- NaAgSb2 (space group P212121, orthorhombic): strained cells' levels (r2SCAN, without spin-orbit coupling) deformation potential Ξ of the conduction band 1.0 eV
- In3S4 (space group Fd-3m): linear response in r2SCAN electron-phonon mass enhancement parameter λ 1.47
- Sc2V11Ni3 (space group P4/mmm, tetragonal): DFT-r2SCAN formation energy per atom -0.13 eV per atom
- RbKBi2O6 (space group Fm-3m): G₀W₀@r2SCAN G0W0 band narrowing at the Fermi level (r2SCAN starting point) -2 %, G0W0 occupied bandwidth (r2SCAN starting point) 12.85 eV, Fermi-level renormalisation factor Z from single-shot GW on r²SCAN 0.52
- Zn3TeO6 (space group R-3): DFT-HSE06 formation energy per atom -1.33 eV per atom
- Sb2TeSe2 (space group Pnma), (010) surface: r2SCAN+rVV10 ionization potential (IP) 5.17 eV
- Pt2TiO6 (space group Pnnm, orthorhombic): r2SCAN+U Γ_4ph/Γ_total of heat-carrying phonons at 300 K (r2SCAN+U, BTE) 5.4 %
- Mg3VO4 (space group R-3m): r2SCAN+U formation energy per atom -2.82 eV per atom
- AgAuGaAlTe4 (space group I-4, tetragonal), temperature: 600, bands: hse06, carriers: holes, doping: 19: perturbation theory (r2SCAN) ε∞ used in AMSET 10.6
- zirconium titanate (ZrTiO4) (space group I41/a, tetragonal): DFT-HSE06 calculated min. direct gap 5.02 eV, calculated band-gap energy (incl. SOC) 4.89 eV; vs observed: ZrTiO4 (alloy, Pbcn): band gap = 3.65 eV (diffuse reflectance at room temperature)
- LuNi2O4 (space group Fd-3m, cubic): DFT-r2SCAN density 7.56 g/cm^3, formation energy ΔEcp relative to the most competing phases 160 meV atom⁻¹, cohesion energy 5.53 eV per atom, N(EF) 0.53 per eV per atom
- CaPb4Se5 (space group R-3m, rhombohedral): AMSET without the carriers' screening of phonons (r2SCAN's bands fitted to HSE06's, with spin-orbit coupling) Fröhlich scattering fraction for holes in the impurity-free crystal at 600 K 99 %, AMSET p-type PF_best/PF_worst at 600 K and the optimal doping for the best axis 1.2, maximum p-type power factor along the best axis at 600 K from AMSET 5.5 μW/(cm K²), AMSET electrical conductivity at 600 K for a hole concentration of 10¹⁹ cm⁻³ 95 S/cm, μh (p = 10¹⁹ cm⁻³, 600 K, AMSET) 59 cm² V⁻¹ s⁻¹
- La5Si3O13 (10-11) (space group P63/m, hexagonal): DFT-r2SCAN surface energy per unit area 0.81 J/m2
- Pd2HfS6 (space group P-3m1): r2SCAN+rVV10 formation energy per atom -0.76 eV per atom
- ScHfB4 (10-12) (space group P6/mmm, hexagonal): DFT-r2SCAN surface energy per unit area 2.82 J/m2
- LuCuZnAs2 (space group P2/m, monoclinic): DFT-r2SCAN formation energy per atom -0.74 eV per atom
- BaSrCrMoO6 (space group F-43m, cubic): DFT-r2SCAN volume 12.4 Å³/atom
- Ba2PtTiO6 (space group Fm-3m, cubic): DFT-r2SCAN electron density-of-states effective mass 3.83 m_e, valence-band DOS effective mass 11.11 m_e, minimum energy separation to the next conduction band for states near the CBM 0.00 eV, lightest principal electron mass 0.41 m_e, heaviest principal electron mass 0.41 m_e, splitting between the spin-up and spin-down conduction band minima 0.00 eV
- zinc telluride (ZnTe): r2SCAN with the gap of HSE06, with independent particles extinction coefficient κ of the film at a wavelength of 248 nm 1.87, optical constant n of the film at a wavelength of 248 nm 3.95
- MoSi2CN3 (space group R3m, rhombohedral): DFT-r2SCAN density 4.50 g/cm^3, formation energy ΔEcp relative to the most competing phases 344 meV atom⁻¹, cohesion energy 5.89 eV per atom
- BaLa4O6 (space group C2/m, monoclinic): DFT-r2SCAN volume 17.9 Å³/atom
- Cr3(P2O7)2 (space group P-1, triclinic): r2SCAN+U volume 11.3 Å³/atom
- tetragonal pentavanadium trisilicide, spin-orbit: if heavy: r2SCAN with the coupling to phonons γ (r2SCAN, with SOC correction if any) 13.77 mJ/(mol K²)
- GeSiC2 (space group Pmc21, orthorhombic), carriers: holes: PBEsol, with HSE06's band energies μp along the axis of maximum hole mobility, from full matrix elements 560 cm² V⁻¹ s⁻¹, hole weighted mobility μw (mobility × DOS mass^(3/2)) 260 cm² V⁻¹ s⁻¹, momentum relaxation time τm for holes 140 fs, abs(S) at nh = 10¹⁸ cm⁻³ (same model) 430 uV/K, percentage of hole resistivity due to acoustic phonon scattering (rounded to the nearest 5%) 35 %, density of states effective mass m*d of holes from HSE06 bands 0.91 m_e
- lithium indium disulfide (LiInS2) (space group R-3m, rhombohedral): DFT-r2SCAN magnetization M 0.00 μ_B/atom
- Mg4CdS5 (space group Cmc21): DFT-r2SCAN shear modulus 20 GPa, elastic modulus 54 GPa
- Hf3BN2 (103) (space group Immm, orthorhombic): DFT-r2SCAN work function 3.19 eV
- Cu4TiSe4 (space group P-43m, cubic), temperature: 300, bands: hse06, carriers: electrons, doping: 19: perturbation theory (r2SCAN) ε∞ used in AMSET 9.6
- trifluoramine (NF3) (space group R3c, rhombohedral), (10-17) surface: r2SCAN+rVV10 surface energy per unit area 0.07 J/m2
- LaMgAsO (space group P4/nmm, tetragonal): DFT-r2SCAN shear modulus 38 GPa, elastic modulus 97 GPa
- BeFeSiO4 (space group R3): r2SCAN+U shear modulus 51 GPa, elastic modulus 139 GPa
- CuBe2AlS4 (space group I-4, tetragonal): HISS calculated Eg (HISS) 3.93 eV, calculated Eg^dir − Eg (HISS) 0.00 eV